Relaxed structures from a DFT study of Mn on Sb's site in Sb2Te3 (R-3m)

They can include metastable forms and reference structures, such as a clean host or a free molecule. Learned potentials proposed many of the starting structures, and made any amorphous part.

A periodic cell (MnSb19Te30, charge +4), relaxed in r2SCAN+rVV10:
50
Lattice="10.7161 -3.7122 0 -4.2864 2.4748 -10.3073 0 14.8487 0" pbc="T T T"
Te -2.189 6.2 -10.289
Te 2.126 6.161 -10.258
Te 6.422 6.186 -10.255
Te 0.027 9.93 -10.299
Te 4.283 9.899 -10.306
Te 0.227 2.283 -10.178
Te 2.172 13.871 -10.156
Te 4.023 2.388 -10.012
Mn 2.138 1.17 -8.727
Sb 6.361 1.238 -8.272
Sb -0.039 4.889 -8.322
Sb 2.142 8.628 -8.298
Sb -2.133 8.655 -8.311
Sb 6.437 8.682 -8.307
Sb 0.029 12.368 -8.284
Sb 4.271 12.351 -8.338
Sb -2.135 16.103 -8.335
Sb 4.248 4.971 -8.187
Te 3.923 0.145 -6.993
Te 2.075 3.274 -6.971
Te 0.335 15.063 -6.989
Te -2.173 3.683 -6.606
Te 6.418 3.722 -6.596
Te 0.004 7.338 -6.62
Te -2.131 11.184 -6.608
Te 2.125 11.162 -6.624
Te 6.429 11.194 -6.613
Te 4.276 7.506 -6.529
Te 6.444 -1.213 -3.755
Te 4.277 9.836 -3.757
Te 4.329 2.484 -3.652
Te 8.562 2.494 -3.662
Te 6.45 6.21 -3.663
Te 8.661 10.03 -3.709
Te 2.187 13.588 -3.706
Te 0.063 2.519 -3.639
Te 2.119 6.147 -3.597
Te -0.023 9.884 -3.649
Sb 6.44 8.652 -2.104
Sb 4.318 12.338 -2.071
Sb 8.599 -2.435 -1.99
Sb 2.148 1.205 -2.009
Sb 6.431 1.223 -2.037
Sb 0.016 5.017 -1.932
Sb 8.569 4.988 -1.927
Sb 2.112 8.677 -1.909
Sb 0.031 12.375 -1.949
Sb 4.275 4.942 -1.835
Te -0.001 0.026 -0.02
Te 2.168 11.165 -0.012

A periodic cell (MnSb19Te30, charge +4, net moment 2 μB), relaxed in r2SCAN+rVV10:
50
Lattice="10.7161 -3.7122 0 -4.2864 2.4748 -10.3073 0 14.8487 0" pbc="T T T"
Te -2.153 6.208 -10.288
Te 2.139 6.17 -10.297
Te 6.429 6.189 -10.303
Te -0.004 9.894 -10.305
Te 4.296 9.899 -10.301
Te -2.127 13.612 -10.305
Te 0.115 2.383 -10.214
Te 4.156 2.428 -10.208
Te 2.168 13.711 -10.241
Mn 2.126 1.21 -8.568
Sb 4.278 12.374 -8.366
Sb 6.366 1.252 -8.301
Sb 0.001 4.875 -8.336
Sb 4.257 4.929 -8.269
Sb -2.121 8.647 -8.288
Sb 2.127 8.637 -8.28
Sb 6.43 8.684 -8.294
Sb 0.008 12.377 -8.27
Sb -2.141 16.082 -8.323
Te 4.09 0.084 -6.826
Te 2.1 3.467 -6.824
Te 0.132 14.917 -6.808
Te -2.157 3.687 -6.604
Te 6.4 3.737 -6.578
Te -0.008 7.385 -6.601
Te 4.238 7.444 -6.583
Te 2.153 11.144 -6.603
Te 6.42 11.136 -6.606
Te -2.162 11.16 -6.573
Te 6.453 -1.224 -3.778
Te 0.038 2.512 -3.672
Te 4.279 2.528 -3.676
Te 8.581 2.482 -3.682
Te 6.427 6.198 -3.689
Te 4.323 9.886 -3.729
Te 8.652 9.908 -3.732
Te 2.178 13.608 -3.697
Te 2.137 6.196 -3.635
Te 0.016 9.904 -3.646
Sb 6.472 8.662 -2.079
Sb 4.33 12.381 -2.081
Sb 8.578 -2.452 -2.018
Sb 2.14 1.263 -2.014
Sb 6.405 1.266 -2.02
Sb -0.009 5.025 -1.954
Sb 8.587 4.96 -1.965
Sb 4.264 4.968 -1.89
Sb 2.15 8.679 -1.921
Sb 0.029 12.361 -1.927
Te 10.711 -3.677 -0.007

A periodic cell (MnSb19Te30, charge +2), relaxed in r2SCAN+rVV10 with forces of up to 0.13 eV/Å left:
50
Lattice="10.7161 -3.7122 0 -4.2864 2.4748 -10.3073 0 14.8487 0" pbc="T T T"
Te -2.177 6.205 -10.274
Te 2.123 6.166 -10.268
Te 6.428 6.189 -10.266
Te 2.139 13.868 -10.152
Te 0.204 2.334 -10.126
Te 4.04 2.372 -10.11
Mn 2.113 1.217 -8.598
Sb 0.032 12.388 -8.368
Sb 4.256 12.394 -8.401
Sb -2.153 16.104 -8.385
Sb 6.354 1.25 -8.322
Sb -0.029 4.915 -8.29
Sb -2.13 8.695 -8.254
Sb 2.15 8.652 -8.28
Sb 6.44 8.684 -8.308
Sb 4.244 4.921 -8.249
Te 3.929 0.171 -6.981
Te 2.085 3.322 -6.965
Te 0.268 15.021 -7.007
Te -2.2 3.689 -6.631
Te 6.389 3.706 -6.607
Te 0.008 7.394 -6.582
Te 4.277 7.478 -6.572
Te -2.142 11.236 -6.58
Te 2.131 11.189 -6.65
Te 6.424 11.208 -6.648
Te 6.407 -1.182 -3.759
Te 8.635 9.906 -3.789
Te 4.269 2.507 -3.65
Te 6.436 6.186 -3.673
Te -0.003 9.86 -3.672
Te 4.298 9.879 -3.744
Te 2.171 13.613 -3.722
Te 0.047 2.518 -3.637
Te 8.557 2.458 -3.642
Te 2.133 6.141 -3.608
Sb 6.453 8.653 -2.107
Sb 4.318 12.366 -2.059
Sb 8.561 -2.462 -2.049
Sb 2.138 1.247 -2.006
Sb 6.41 1.256 -1.989
Sb 0.015 12.37 -2.008
Sb 0.013 5.004 -1.903
Sb 4.279 4.976 -1.852
Sb 8.575 4.969 -1.939
Sb 2.129 8.652 -1.934
Te 10.675 -3.682 -0.037
Te 4.276 7.415 -0.002
Te 8.556 7.432 -0.013
Te 2.131 11.159 -0.021

A periodic cell (MnSb19Te30, charge +2, net moment 2 μB), relaxed in r2SCAN+rVV10:
50
Lattice="10.7161 -3.7122 0 -4.2864 2.4748 -10.3073 0 14.8487 0" pbc="T T T"
Te -2.161 6.209 -10.286
Te 2.126 6.167 -10.292
Te 6.431 6.178 -10.298
Te -0.001 9.893 -10.289
Te 4.274 9.894 -10.306
Te 0.117 2.391 -10.209
Te 4.19 2.433 -10.241
Te 2.173 13.714 -10.244
Mn 2.12 1.218 -8.559
Sb 4.27 12.377 -8.354
Sb -2.125 16.079 -8.35
Sb 6.366 1.24 -8.315
Sb -0.004 4.906 -8.3
Sb 4.257 4.925 -8.301
Sb 2.149 8.645 -8.297
Sb -2.132 8.654 -8.274
Sb 6.443 8.679 -8.293
Sb 0.031 12.381 -8.327
Te 4.09 0.081 -6.819
Te 2.092 3.504 -6.817
Te 0.111 14.915 -6.819
Te -2.165 3.69 -6.606
Te 6.384 3.724 -6.598
Te -0.007 7.405 -6.593
Te 4.268 7.425 -6.601
Te 6.408 11.144 -6.621
Te -2.155 11.183 -6.591
Te 2.123 11.155 -6.614
Te 6.426 -1.206 -3.776
Te 0.059 2.484 -3.652
Te 4.289 2.53 -3.659
Te 8.592 2.485 -3.662
Te 6.463 6.202 -3.663
Te 4.31 9.885 -3.717
Te 8.642 9.903 -3.741
Te 2.168 13.598 -3.69
Te 2.161 6.171 -3.646
Te 0.006 9.87 -3.646
Sb 4.313 12.371 -2.056
Sb 8.58 -2.46 -2.035
Sb 2.148 1.243 -1.987
Sb 6.428 1.269 -2.009
Sb 6.467 8.675 -2.033
Sb 0.01 12.367 -1.957
Sb 0.003 5.01 -1.922
Sb 4.269 4.982 -1.904
Sb 8.575 4.964 -1.912
Sb 2.149 8.672 -1.945
Te 10.703 -3.681 -0.028
Te 2.147 11.135 -0.013

A periodic cell (MnSb19Te30, net moment 4 μB), relaxed in r2SCAN+rVV10 with forces of up to 0.10 eV/Å left:
50
Lattice="10.7161 -3.7122 0 -4.2864 2.4748 -10.3073 0 14.8487 0" pbc="T T T"
Te -2.138 6.192 -10.292
Te 0.093 2.407 -10.235
Te 4.191 2.423 -10.199
Mn 2.145 1.258 -8.467
Sb 4.286 12.399 -8.36
Sb 6.366 1.229 -8.293
Sb 0.019 4.916 -8.26
Sb 4.241 4.923 -8.265
Sb -2.153 8.657 -8.315
Sb 2.134 8.658 -8.327
Sb 6.43 8.684 -8.305
Sb 0.014 12.398 -8.348
Sb -2.091 16.085 -8.344
Te 4.159 0.056 -6.752
Te 0.113 14.902 -6.796
Te 2.12 3.611 -6.712
Te -2.144 3.699 -6.585
Te 6.416 3.726 -6.587
Te -0.023 7.443 -6.604
Te 4.255 7.451 -6.607
Te -2.16 11.178 -6.615
Te 2.123 11.176 -6.648
Te 6.402 11.152 -6.642
Te 6.437 -1.241 -3.746
Te 8.605 2.438 -3.669
Te 4.317 2.456 -3.665
Te 6.445 6.149 -3.704
Te 0.009 9.878 -3.677
Te 4.285 9.893 -3.712
Te 8.597 9.913 -3.725
Te 2.157 13.627 -3.705
Te 0.051 2.484 -3.648
Te 2.142 6.17 -3.641
Sb 8.584 -2.478 -2.012
Sb 2.152 1.249 -1.956
Sb 6.442 1.241 -2.003
Sb 8.545 4.954 -1.968
Sb 6.433 8.693 -1.991
Sb 0.003 12.387 -1.997
Sb 4.287 12.377 -2.038
Sb 0.016 4.973 -1.91
Sb 4.294 4.956 -1.946
Sb 2.125 8.671 -1.946
Te -0.001 0.02 -0.025
Te 6.432 3.694 -0.001
Te 0 7.427 -0.001
Te 4.293 7.417 -0.009
Te 8.56 7.429 -0.026
Te 2.131 11.157 -0.025
Te 6.445 11.177 -0.029

A periodic cell (MnSb19Te30, charge -2), relaxed in r2SCAN+rVV10 with forces of up to 0.12 eV/Å left:
50
Lattice="10.7161 -3.7122 0 -4.2864 2.4748 -10.3073 0 14.8487 0" pbc="T T T"
Te -2.153 6.217 -10.276
Te 2.14 6.182 -10.298
Te 6.427 6.211 -10.282
Te 2.164 13.841 -10.177
Te 0.2 2.362 -10.14
Te 4.082 2.383 -10.146
Mn 2.114 1.227 -8.563
Sb 4.28 12.425 -8.362
Sb 6.36 1.228 -8.309
Sb 0.012 4.9 -8.301
Sb 4.263 4.926 -8.293
Sb -2.114 8.663 -8.288
Sb 2.169 8.658 -8.323
Sb 6.46 8.729 -8.314
Sb 0.033 12.405 -8.348
Sb -2.095 16.105 -8.339
Te 3.922 0.205 -6.987
Te 2.118 3.306 -7.001
Te 0.295 15.015 -6.997
Te 2.145 11.192 -6.65
Te -2.168 3.718 -6.609
Te 6.409 3.72 -6.619
Te 0.017 7.421 -6.604
Te 4.26 7.442 -6.622
Te -2.12 11.239 -6.598
Te 6.426 11.209 -6.619
Te 6.443 -1.211 -3.739
Te 4.314 2.502 -3.659
Te 0.017 9.873 -3.677
Te 4.287 9.899 -3.678
Te 8.623 9.929 -3.728
Te 2.195 13.654 -3.69
Te 0.075 2.497 -3.593
Te 8.59 2.468 -3.634
Te 2.095 6.131 -3.61
Te 6.435 6.221 -3.639
Sb 2.184 1.248 -1.965
Sb 6.438 1.245 -1.973
Sb 6.4 8.716 -2.019
Sb -0.014 12.39 -2.015
Sb 4.302 12.413 -2.004
Sb 8.594 -2.472 -1.947
Sb -0.031 4.972 -1.877
Sb 4.243 4.966 -1.874
Sb 8.536 4.988 -1.913
Sb 2.087 8.661 -1.92
Te 0.003 0.023 -0.049
Te 4.295 7.422 -0.015
Te 8.585 7.448 -0.023
Te 2.146 11.166 -0.019

A periodic cell (MnSb19Te30, charge -2, net moment 4 μB), relaxed in r2SCAN+rVV10:
50
Lattice="10.7161 -3.7122 0 -4.2864 2.4748 -10.3073 0 14.8487 0" pbc="T T T"
Te 0.073 2.419 -10.281
Te 4.207 2.434 -10.26
Te -2.146 6.188 -10.276
Te 2.16 6.178 -10.29
Te 6.428 6.185 -10.284
Te 0.008 9.907 -10.294
Te 2.143 13.712 -10.3
Mn 2.11 1.213 -8.482
Sb 4.276 12.409 -8.355
Sb -2.105 16.085 -8.358
Sb 6.374 1.223 -8.314
Sb 0.022 4.894 -8.312
Sb 4.265 4.914 -8.302
Sb -2.121 8.663 -8.299
Sb 2.158 8.66 -8.325
Sb 6.444 8.684 -8.34
Sb 0.025 12.412 -8.349
Te 4.122 0.083 -6.778
Te 2.118 3.513 -6.787
Te 0.075 14.915 -6.785
Te 6.403 11.176 -6.661
Te -2.165 3.721 -6.623
Te 6.42 3.717 -6.616
Te 0.006 7.408 -6.619
Te 4.271 7.426 -6.628
Te -2.15 11.194 -6.623
Te 2.125 11.177 -6.634
Te 6.427 -1.228 -3.727
Te 6.448 6.16 -3.663
Te 0.024 9.869 -3.679
Te 4.304 9.871 -3.684
Te 8.603 9.915 -3.707
Te 2.156 13.635 -3.694
Te 0.037 2.503 -3.645
Te 4.311 2.495 -3.644
Te 8.611 2.456 -3.643
Te 2.157 6.15 -3.623
Sb 8.576 -2.465 -1.995
Sb 6.431 1.25 -1.98
Sb 2.125 8.641 -1.957
Sb 6.438 8.671 -1.988
Sb 0.001 12.39 -2.009
Sb 4.284 12.381 -2.019
Sb 2.151 1.255 -1.935
Sb -0.022 4.936 -1.881
Sb 4.275 4.965 -1.912
Sb 8.57 4.958 -1.939
Te -0.009 0.013 -0.032
Te 8.569 7.434 -0.012
Te 2.14 11.154 -0.016

A periodic cell (MnSb19Te30, charge -1, net moment 5 μB), relaxed in r2SCAN+rVV10:
50
Lattice="10.7161 -3.7122 0 -4.2864 2.4748 -10.3073 0 14.8487 0" pbc="T T T"
Te 0.071 2.43 -10.266
Te -2.151 6.19 -10.284
Te 2.152 6.181 -10.294
Te 6.425 6.186 -10.294
Te -0.001 9.901 -10.3
Te 2.152 13.698 -10.293
Te 4.203 2.429 -10.249
Mn 2.124 1.212 -8.463
Sb 4.283 12.396 -8.35
Sb -2.098 16.076 -8.353
Sb 6.382 1.223 -8.301
Sb 0.012 4.91 -8.307
Sb 4.253 4.917 -8.302
Sb -2.144 8.663 -8.302
Sb 2.144 8.662 -8.324
Sb 6.435 8.677 -8.325
Sb 0.028 12.415 -8.349
Te 4.154 0.062 -6.771
Te 2.114 3.542 -6.779
Te 0.079 14.898 -6.774
Te -2.155 3.711 -6.609
Te 6.407 3.72 -6.599
Te -0.007 7.427 -6.61
Te 4.261 7.429 -6.62
Te -2.153 11.186 -6.622
Te 2.126 11.175 -6.627
Te 6.417 11.161 -6.645
Te 6.432 -1.228 -3.737
Te 0.04 2.5 -3.652
Te 4.311 2.484 -3.655
Te 8.599 2.451 -3.666
Te 6.437 6.163 -3.676
Te 0.013 9.878 -3.688
Te 4.299 9.888 -3.689
Te 8.606 9.92 -3.713
Te 2.161 13.627 -3.696
Te 2.153 6.158 -3.643
Sb 8.597 -2.459 -2.006
Sb 6.439 1.249 -1.986
Sb 8.558 4.96 -1.961
Sb 2.122 8.647 -1.959
Sb 6.447 8.694 -1.982
Sb 0.002 12.384 -1.994
Sb 4.289 12.381 -2.032
Sb 2.171 1.245 -1.933
Sb -0.015 4.944 -1.899
Sb 4.277 4.968 -1.925
Te -0.003 0.012 -0.026
Te 8.562 7.425 -0.017
Te 2.139 11.152 -0.013

A periodic cell (MnSb19Te30, charge +1, net moment 3 μB), relaxed in r2SCAN+rVV10 with forces of up to 0.10 eV/Å left:
50
Lattice="10.7161 -3.7122 0 -4.2864 2.4748 -10.3073 0 14.8487 0" pbc="T T T"
Te -2.165 6.211 -10.295
Te 6.423 6.193 -10.302
Te 2.149 13.707 -10.302
Te 0.113 2.402 -10.215
Te 4.192 2.444 -10.249
Mn 2.107 1.234 -8.547
Sb 4.26 12.394 -8.383
Sb 6.364 1.244 -8.325
Sb -0.008 4.918 -8.296
Sb 4.237 4.931 -8.29
Sb -2.143 8.664 -8.288
Sb 2.136 8.652 -8.315
Sb 6.436 8.679 -8.291
Sb 0.017 12.394 -8.339
Sb -2.12 16.075 -8.348
Te 4.088 0.104 -6.835
Te 2.083 3.556 -6.779
Te 0.089 14.902 -6.795
Te -2.166 3.7 -6.604
Te 6.384 3.735 -6.597
Te -0.019 7.427 -6.594
Te 4.251 7.439 -6.609
Te -2.157 11.187 -6.598
Te 2.128 11.172 -6.642
Te 6.391 11.171 -6.636
Te 6.416 -1.218 -3.78
Te 0.042 2.496 -3.659
Te 4.28 2.516 -3.671
Te 8.581 2.465 -3.665
Te 2.147 6.174 -3.651
Te 6.441 6.17 -3.683
Te 0.013 9.874 -3.67
Te 4.298 9.879 -3.728
Te 8.611 9.915 -3.732
Te 2.158 13.627 -3.714
Sb 4.283 12.373 -2.065
Sb 8.568 -2.475 -2.025
Sb 2.133 1.256 -1.996
Sb 6.416 1.258 -2.019
Sb 2.135 8.667 -1.956
Sb 6.448 8.66 -2.031
Sb 0.008 12.382 -1.99
Sb -0.004 5.002 -1.92
Sb 4.263 4.977 -1.913
Sb 8.566 4.966 -1.943
Te 10.695 -3.679 -0.045
Te 6.422 3.703 -0.003
Te 4.291 7.426 0
Te 8.56 7.431 -0.023
Te 2.128 11.15 -0.03

A periodic cell (MnSb37Te57, charge -1, net moment 5 μB), relaxed in r2SCAN+rVV10:
95
Lattice="-4.2864 9.8991 -10.3073 -15.0026 3.7122 0 -4.2864 12.3739 10.3073" pbc="T T T"
Sb -17.159 12.363 -8.343
Sb -12.865 12.367 -8.348
Sb -8.584 12.37 -8.35
Te -4.288 7.414 -6.657
Te -14.999 11.136 -6.662
Te -10.711 11.136 -6.66
Te -6.436 11.135 -6.663
Te -17.147 14.848 -6.666
Te -12.855 14.841 -6.668
Te -8.573 14.856 -6.654
Te -10.717 6.184 -3.655
Te -17.147 9.903 -3.651
Te -12.856 9.902 -3.651
Te -4.29 9.898 -3.66
Te -12.877 17.303 -3.666
Te -6.421 6.187 -3.646
Te -8.563 9.905 -3.648
Te -15.01 13.61 -3.637
Te -10.695 13.598 -3.64
Te -6.426 13.612 -3.639
Te -17.156 17.306 -3.626
Te -8.561 17.318 -3.643
Sb -12.858 4.948 -1.979
Sb -8.559 4.953 -1.964
Sb -14.99 8.661 -1.968
Sb -10.699 8.668 -1.969
Sb -6.409 8.672 -1.959
Sb -17.13 12.373 -1.968
Sb -12.834 12.378 -1.953
Sb -19.288 16.083 -1.957
Sb -10.717 16.08 -1.956
Sb -17.14 19.804 -1.95
Sb -12.862 19.779 -1.973
Sb -8.576 19.797 -1.966
Sb -4.272 4.988 -1.94
Sb -8.54 12.365 -1.937
Sb -15.027 16.066 -1.925
Sb -6.425 16.088 -1.95
Te -10.717 3.706 -0.007
Te -6.43 3.706 -0.014
Te -2.145 3.712 -0.01
Te -12.859 7.418 -0.01
Te -8.571 7.419 -0.007
Te -4.291 7.516 0.04
Te -15.003 11.131 -0.009
Te -10.713 11.131 -0.01
Te -6.353 11.073 0.049
Te -12.849 14.834 0.008
Te -8.578 14.84 0.001
Te -19.288 18.547 0.008
Te -15.004 18.56 0.014
Te -10.722 18.55 0.01
Te -21.436 22.267 0.009
Te -17.146 22.264 0.004
Te -12.864 22.265 0.005
Te -8.577 22.269 0.002
Te -17.218 14.796 0.051
Mn -4.298 9.873 1.851
Sb -15.019 6.183 1.959
Sb -10.719 6.176 1.957
Sb -6.428 6.212 1.978
Sb -17.167 9.927 1.964
Sb -12.865 9.885 1.961
Sb -8.54 9.874 1.977
Sb -15.053 13.57 1.991
Sb -10.726 13.584 1.973
Sb -6.414 13.556 1.981
Sb -17.191 17.282 1.995
Sb -12.893 17.293 1.968
Sb -8.587 17.295 1.971
Sb -19.304 21.013 1.971
Sb -15.023 21.013 1.973
Sb -10.735 21.013 1.965
Te -6.34 8.697 3.542
Te -17.267 12.426 3.513
Te -19.295 15.926 3.506
Te -15.008 8.669 3.635
Te -10.713 8.654 3.631
Te -8.564 12.349 3.665
Te -12.86 12.355 3.658
Te -15.015 16.057 3.667
Te -10.721 16.067 3.654
Te -6.428 16.063 3.651
Te -17.154 19.786 3.664
Te -12.865 19.78 3.654
Te -15.002 11.128 6.673
Te -10.719 11.125 6.656
Te -6.432 11.14 6.663
Te -17.152 14.837 6.656
Te -12.862 14.842 6.657
Te -8.573 14.868 6.673
Te -19.295 18.556 6.655
Sb -14.998 13.611 8.342
Sb -10.704 13.62 8.345
Sb -6.428 13.624 8.351

A periodic cell (MnSb37Te57, charge -1, net moment 5 μB), relaxed in r2SCAN+rVV10:
95
Lattice="-4.2864 9.8991 -10.3073 -15.0026 3.7122 0 -4.2864 12.3739 10.3073" pbc="T T T"
Sb -17.152 12.37 -8.328
Sb -12.862 12.378 -8.328
Sb -8.579 12.375 -8.335
Te -4.291 7.415 -6.625
Te -15.005 11.137 -6.625
Te -10.719 11.135 -6.629
Te -6.439 11.139 -6.631
Te -17.155 14.851 -6.626
Te -12.858 14.855 -6.627
Te -8.573 14.861 -6.616
Te -10.715 6.177 -3.687
Te -6.423 6.186 -3.677
Te -17.147 9.904 -3.678
Te -12.855 9.897 -3.687
Te -8.562 9.898 -3.675
Te -4.282 9.899 -3.691
Te -15.003 13.61 -3.671
Te -10.699 13.6 -3.671
Te -6.42 13.602 -3.67
Te -17.149 17.305 -3.666
Te -12.875 17.303 -3.661
Te -8.575 17.315 -3.683
Sb -12.866 4.941 -1.993
Sb -8.566 4.945 -1.977
Sb -4.282 4.978 -1.955
Sb -14.999 8.652 -1.984
Sb -10.71 8.66 -1.98
Sb -6.415 8.665 -1.972
Sb -17.137 12.377 -1.973
Sb -12.841 12.367 -1.965
Sb -19.285 16.075 -1.966
Sb -10.722 16.069 -1.964
Sb -6.438 16.084 -1.974
Sb -17.15 19.799 -1.977
Sb -12.871 19.775 -1.984
Sb -8.587 19.788 -1.987
Sb -8.548 12.359 -1.949
Sb -15.02 16.066 -1.948
Te -10.718 3.705 -0.004
Te -6.431 3.705 -0.014
Te -2.146 3.707 -0.013
Te -12.86 7.42 -0.007
Te -8.572 7.416 -0.007
Te -4.289 7.515 0.048
Te -15.004 11.131 -0.006
Te -10.715 11.131 -0.01
Te -12.853 14.836 0.003
Te -8.572 14.839 0
Te -10.723 18.55 0.01
Te -19.288 18.551 0.004
Te -15.004 18.553 0.003
Te -21.434 22.267 0.007
Te -17.148 22.265 0.003
Te -12.863 22.269 0.009
Te -8.576 22.266 0.001
Te -6.352 11.079 0.05
Te -17.225 14.793 0.051
Mn -4.29 9.887 1.88
Sb -15.012 6.189 1.974
Sb -10.713 6.184 1.98
Sb -6.417 6.223 1.996
Sb -17.159 9.935 1.987
Sb -12.857 9.891 1.983
Sb -8.528 9.875 1.999
Sb -15.05 13.584 1.996
Sb -10.718 13.591 1.983
Sb -6.402 13.563 1.994
Sb -17.185 17.28 1.993
Sb -12.883 17.3 1.979
Sb -8.578 17.3 1.982
Sb -19.297 21.019 1.985
Sb -15.019 21.015 1.981
Sb -10.727 21.022 1.976
Te -6.334 8.707 3.553
Te -17.25 12.423 3.552
Te -19.291 15.955 3.553
Te -15.008 8.667 3.677
Te -10.711 8.654 3.68
Te -12.869 12.364 3.683
Te -8.564 12.351 3.695
Te -15.024 16.064 3.695
Te -10.722 16.069 3.685
Te -6.43 16.063 3.684
Te -17.158 19.778 3.686
Te -12.867 19.787 3.684
Te -15.007 11.128 6.625
Te -10.715 11.127 6.622
Te -6.43 11.118 6.621
Te -17.154 14.835 6.616
Te -12.854 14.838 6.621
Te -8.571 14.858 6.636
Te -19.292 18.549 6.619
Sb -15.005 13.604 8.32
Sb -10.71 13.618 8.337
Sb -6.435 13.609 8.331

A periodic cell (MnSb19Te30, net moment 4 μB), relaxed in HSE06:
50
Lattice="10.7161 -3.7122 0 -4.2864 2.4748 -10.3073 0 14.8487 0" pbc="T T T"
Te 0.063 2.427 -10.252
Te 4.222 2.442 -10.229
Mn 2.147 1.247 -8.458
Sb 4.293 12.401 -8.351
Sb 6.366 1.215 -8.301
Sb 0.011 4.91 -8.286
Sb 4.239 4.916 -8.289
Sb -2.162 8.653 -8.33
Sb 2.127 8.656 -8.335
Sb 6.43 8.682 -8.31
Sb 0.007 12.403 -8.34
Sb -2.082 16.076 -8.344
Te 4.208 0.028 -6.762
Te 2.115 3.632 -6.751
Te 0.069 14.87 -6.787
Te 6.408 11.141 -6.663
Te 2.123 11.18 -6.672
Te -2.141 3.697 -6.622
Te 6.406 3.726 -6.62
Te -0.029 7.446 -6.641
Te 4.254 7.452 -6.646
Te -2.165 11.169 -6.647
Te 6.446 -1.25 -3.702
Te 8.596 2.442 -3.652
Te 6.439 6.156 -3.674
Te 0.014 9.883 -3.656
Te 4.291 9.9 -3.679
Te 8.595 9.908 -3.676
Te 2.17 13.619 -3.669
Te 0.041 2.486 -3.623
Te 4.322 2.463 -3.641
Te 2.141 6.186 -3.61
Sb 8.59 -2.474 -1.989
Sb 6.444 1.246 -2.002
Sb 2.157 1.256 -1.959
Sb 8.546 4.962 -1.975
Sb 6.436 8.683 -1.987
Sb 0.007 12.388 -1.982
Sb 4.298 12.378 -2.017
Sb 0.01 4.976 -1.913
Sb 4.286 4.965 -1.93
Sb 2.121 8.672 -1.941
Te 0.005 0.02 -0.022
Te 2.145 3.73 -0.002
Te 6.434 3.7 -0.006
Te 0.003 7.435 -0.012
Te 4.287 7.408 -0.012
Te 8.561 7.422 -0.031
Te 2.132 11.159 -0.016
Te 6.446 11.17 -0.011

A periodic cell (MnSb19Te30, charge -1, net moment 5 μB), relaxed in HSE06:
50
Lattice="10.7161 -3.7122 0 -4.2864 2.4748 -10.3073 0 14.8487 0" pbc="T T T"
Te 0.053 2.445 -10.271
Te 4.223 2.446 -10.259
Te -2.149 6.199 -10.306
Te 2.151 6.183 -10.303
Te 2.15 13.676 -10.294
Mn 2.132 1.214 -8.462
Sb 0.024 12.417 -8.354
Sb 4.288 12.401 -8.354
Sb -2.092 16.064 -8.358
Sb 6.384 1.213 -8.311
Sb 0.016 4.908 -8.316
Sb 4.25 4.916 -8.32
Sb -2.146 8.659 -8.328
Sb 2.142 8.658 -8.343
Sb 6.44 8.67 -8.339
Te 4.198 0.042 -6.775
Te 2.117 3.6 -6.793
Te 0.048 14.88 -6.786
Te -0.016 7.439 -6.654
Te 4.259 7.434 -6.672
Te 6.413 11.146 -6.686
Te -2.159 11.17 -6.666
Te 2.124 11.175 -6.672
Te -2.152 3.705 -6.646
Te 6.406 3.716 -6.643
Te 6.446 -1.236 -3.69
Te 4.299 9.898 -3.654
Te 8.597 9.917 -3.657
Te 2.162 13.617 -3.654
Te 0.029 2.486 -3.616
Te 4.319 2.474 -3.619
Te 8.591 2.456 -3.636
Te 2.15 6.175 -3.603
Te 6.443 6.172 -3.64
Te 0.016 9.883 -3.648
Sb 8.591 -2.46 -1.976
Sb 6.441 1.247 -1.974
Sb 8.558 4.964 -1.951
Sb 6.441 8.682 -1.974
Sb 0 12.386 -1.974
Sb 4.295 12.382 -2.011
Sb 2.163 1.252 -1.93
Sb -0.015 4.955 -1.904
Sb 4.273 4.97 -1.917
Sb 2.122 8.654 -1.944
Te -0.004 0.012 -0.026
Te 0.001 7.426 -0.004
Te 4.284 7.42 -0.002
Te 8.564 7.422 -0.019
Te 2.137 11.151 -0.012

A periodic cell (MnSb19Te30, charge +4), relaxed in HSE06:
50
Lattice="10.7161 -3.7122 0 -4.2864 2.4748 -10.3073 0 14.8487 0" pbc="T T T"
Te -2.149 6.194 -10.304
Te 2.126 6.177 -10.278
Te 0.014 9.9 -10.292
Te 0.219 2.318 -10.181
Te 2.184 13.854 -10.171
Te 4.048 2.38 -10.062
Mn 2.146 1.206 -8.652
Sb 4.26 12.38 -8.363
Sb 6.341 1.238 -8.317
Sb -0.014 4.861 -8.339
Sb 4.273 4.928 -8.257
Sb -2.112 8.632 -8.33
Sb 2.122 8.62 -8.286
Sb 6.423 8.728 -8.287
Sb 0.004 12.365 -8.267
Sb -2.115 16.109 -8.333
Te 3.979 0.131 -6.967
Te 2.117 3.296 -6.975
Te 0.308 15.003 -6.975
Te -2.17 3.681 -6.658
Te 6.416 3.72 -6.627
Te -0.035 7.381 -6.641
Te 4.251 7.454 -6.584
Te -2.135 11.175 -6.629
Te 2.116 11.193 -6.627
Te 6.42 11.19 -6.627
Te 6.498 -1.245 -3.72
Te 4.279 9.846 -3.724
Te 8.636 10.006 -3.659
Te 2.219 13.578 -3.702
Te 0.046 2.496 -3.611
Te 4.341 2.492 -3.629
Te 8.579 2.492 -3.648
Te 6.44 6.233 -3.648
Te 0.003 9.906 -3.622
Te 2.022 6.143 -3.522
Sb 6.454 8.655 -2.121
Sb 4.337 12.362 -2.087
Sb 2.151 1.226 -2.03
Sb 6.423 1.254 -2.048
Sb 8.584 -2.469 -1.929
Sb -0.053 5.008 -1.901
Sb 8.579 5.009 -1.943
Sb 2.098 8.684 -1.878
Sb 0.041 12.366 -1.928
Sb 4.257 4.951 -1.81
Te 0.022 0.026 -0.005
Te 10.7 3.726 0
Te 8.58 7.416 -0.02
Te 2.162 11.169 -0.038
